{"formula": "Sc3InY2N6", "sg": "Pmmm", "xc": "HSE06", "ΔEf [eV/atom]": -1.59}
{"formula": "tetragonal Ge2 Pd2 Y1", "sg": "I4/mmm", "xc": "vdW-DF3-opt1", "density of states within about 0.2 eV of the Fermi energy [states/eV per atom]": 0.520}
{"formula": "cubic F6 Pd1 Tl2", "sg": "Fm-3m", "xc": "rMS-RPBEl", "ΔEf [eV/atom]": -1.53}
{"formula": "tetragonal Cu1 Rb1 S1", "sg": "I4/mmm", "case": "starting from the I-4m2 structure", "xc": "r2SCAN+D4", "remark": "without LO-TO splitting", "highest-frequency Γ mode without LO–TO splitting [cm⁻¹]": 418}
{"formula": "rhombohedral Al1 As2 B4 P3", "sg": "R3m", "xc": "r2SCAN", "hole effective mass (harmonic mean over directions) [m_0]": 0.366}
{"formula": "hexagonal As1 Na1 Sn1", "sg": "P6_3mc", "xc": "LDA", "remark": "doubtful: the gap is so narrow that the bands may be crossed or inverted", "calculated minimum vertical band gap [eV]": 0.374, "experiment": "smallest direct gap = 0.76 eV (powder, diffuse reflectance)"}
{"formula": "orthorhombic Nb3 Ta2", "sg": "Fmmm", "xc": "r2SCAN", "density of states within about 0.2 eV of the Fermi energy [states/eV per atom]": 1.381}
{"formula": "hexagonal Al1 Ga1 Y1", "sg": "P-6m2", "xc": "GAM", "remark": "doubtful: it relaxed to a cell whose proportions differ from the given one's by over 8%", "density of states within about 0.2 eV of the Fermi energy [states/eV per atom]": 0.348, "average Fermi velocity [10⁵ m/s]": 6.497, "shear modulus (VRH average) [GPa]": 83.86, "E_VRH [GPa]": 191.3, "C11 [GPa]": 201.4, "C12 [GPa]": 24.83}
{"formula": "hexagonal H1 I2 La1", "sg": "P6_3/mmc", "xc": "SCAN+rVV10", "calculated minimum vertical band gap [eV]": 3.314}
{"formula": "trigonal Cu2 Pt1", "sg": "P-3m1", "xc": "PBEsol+SOC", "remark": "without LO-TO splitting", "highest-frequency Γ mode without LO–TO splitting [cm⁻¹]": 251}
{"formula": "orthorhombic Hf1 O8 Ti1 Zr2", "sg": "Cmm2", "xc": "PBE0", "calculated E_gap [eV]": 4.95}
{"formula": "hexagonal H1 S1 Sc1", "sg": "P-6m2", "xc": "HSE06", "calculated minimum vertical band gap [eV]": 1.715}